## LaZrPd₂Ge₂ (P3̄m1)
DFT (r2SCAN) results
remark: without LO-TO splitting
highest zone-center phonon frequency: 216 cm-1

## HfPt₂Au (P4/mmm), on the lattice of HfPt2Ni
MACE-MPA-0 (machine-learned potential) results
remark: without LO-TO splitting
highest zone-center phonon frequency: 209 cm-1

## Sc₂CF₂ (P3̄m1)
DFT (r2SCAN) results
remark: without LO-TO splitting
highest zone-center phonon frequency: 666 cm-1

## BiIn2SbTe6 (Cm), +4.5% shear strain between [100] and [010]
r2SCAN+D3(BJ) results
remark: without LO-TO splitting
highest zone-center phonon frequency: 169 cm-1

## TiGeO₄ (Cmmm), -0.75% uniaxial strain along [001]
DFT (PBEsol) results
remark: without LO-TO splitting
highest zone-center phonon frequency: 810 cm-1

## BaCu₂As₂ (P4/nmm)
DFT (PBEsol) results
remark: without LO-TO splitting
highest zone-center phonon frequency: 197 cm-1

## SrAg₂Te₂ (P3̄m1)
PET-OMat-S (machine-learned potential) results
remark: without LO-TO splitting
highest zone-center phonon frequency: 124 cm-1

## Li₄OBr₂ (I4/mmm), +2.25% uniaxial strain along [110]
PBEsol+D3 results
remark: without LO-TO splitting
highest zone-center phonon frequency: 540 cm-1

## Pd₃Au (I4/mmm), -2.25% biaxial strain in the (100) plane, other dimensions held
hybrid DFT (HSE06) results
remark: without LO-TO splitting
highest zone-center phonon frequency: 219 cm-1

## Co2NiGe2 (R3m)
hybrid DFT (HSE06) results
remark: without LO-TO splitting
highest zone-center phonon frequency: 296 cm-1

## La₃Y₂LuSb₃P₃ (Cm)
MACE-MPA-0 (machine-learned potential) results
remark: without LO-TO splitting
highest zone-center phonon frequency: 231 cm-1

## Cd4MgTe5 (R3m)
DFT (PBEsol) results
remark: without LO-TO splitting
highest zone-center phonon frequency: 261 cm-1

## Ta3VN2 (P3m1)
DFT (PBEsol) results
remark: without LO-TO splitting
highest zone-center phonon frequency: 597 cm-1

## WRuCoNi (Pmmm), +3% biaxial strain in the (001) plane
DFT (PBEsol) results
remark: without LO-TO splitting
highest zone-center phonon frequency: 259 cm-1

## Li₂SnF₆ (P3̄1m)
DFT (r2SCAN) results
remark: without LO-TO splitting
highest zone-center phonon frequency: 572 cm-1

## Ga₅NP₃As (R3m)
DFT (PBEsol) results
remark: without LO-TO splitting
highest zone-center phonon frequency: 579 cm-1

## Ta₄AgPd₅ (Cmmm)
DFT (r2SCAN) results
remark: without LO-TO splitting
highest zone-center phonon frequency: 197 cm-1

## GaBAs₂ (P4̄m2), at 3 GPa
DFT (PBEsol) results
remark: without LO-TO splitting
highest zone-center phonon frequency: 624 cm-1

## BiSbS₃ (Pmn2₁), on the lattice of BiSbSe3
r2SCAN+D3(BJ) results
remark: without LO-TO splitting
highest zone-center phonon frequency: 328 cm-1

## PtNi₂Al (I4̄m2)
hybrid DFT (HSE06) results
remark: doubtful; without LO-TO splitting
highest zone-center phonon frequency: 305 cm-1

## Ag₄TeS₇ (P1), +2.4% biaxial strain in the (001) plane
DFT (PBEsol) results
remark: without LO-TO splitting
highest zone-center phonon frequency: 409 cm-1

## K2RbSc3S6 (Cm)
PET-MAD-S 1.6+D3(BJ) (machine-learned potential) results
remark: without LO-TO splitting
highest zone-center phonon frequency: 345 cm-1

## Ga₄N₂PAs (R3m), on the lattice of Al4N2PAs
MACE-MPA-0 (machine-learned potential) results
remark: without LO-TO splitting
highest zone-center phonon frequency: 466 cm-1

## BiScSb₂S₆ (R3m)
SevenNet-l3i5+D3(BJ) (machine-learned potential) results
remark: without LO-TO splitting
highest zone-center phonon frequency: 320 cm-1

## HfTaSi₂C₄ (P3m1)
hybrid DFT (HSE06) results
remark: without LO-TO splitting
highest zone-center phonon frequency: 832 cm-1

## RbK3N4F2 (Cm)
PET-MAD-S 1.6 (machine-learned potential) results
remark: without LO-TO splitting
highest zone-center phonon frequency: 1947 cm-1

## Mg₃CdTeS₃ (R3m), +1% uniaxial strain along [11-20]
DFT (PBEsol) results
remark: without LO-TO splitting
highest zone-center phonon frequency: 318 cm-1

## MgCdGe₂As₄ (I4̄)
DFT (r2SCAN) results
remark: without LO-TO splitting
highest zone-center phonon frequency: 294 cm-1

## FeSi (Pm3̄m), -1% biaxial strain in the (110) plane
DFT (r2SCAN) results
remark: without LO-TO splitting
highest zone-center phonon frequency: 370 cm-1
experiment: unstrained FeSi (cubic B20, P213): highest zone-centre phonon = 436 cm⁻¹ (Raman scattering)

## Be₄IrAl (F4̄3m)
DFT (PBEsol) results
remark: without LO-TO splitting
highest zone-center phonon frequency: 804 cm-1

## V₂Ir₃Sn (P4/mmm)
MACE-MPA-0 (machine-learned potential) results
remark: without LO-TO splitting
highest zone-center phonon frequency: 266 cm-1

## HfZrRh₂Sb₂ (R3m)
PET-MAD-S 1.6+D3(BJ) (machine-learned potential) results
remark: without LO-TO splitting
highest zone-center phonon frequency: 216 cm-1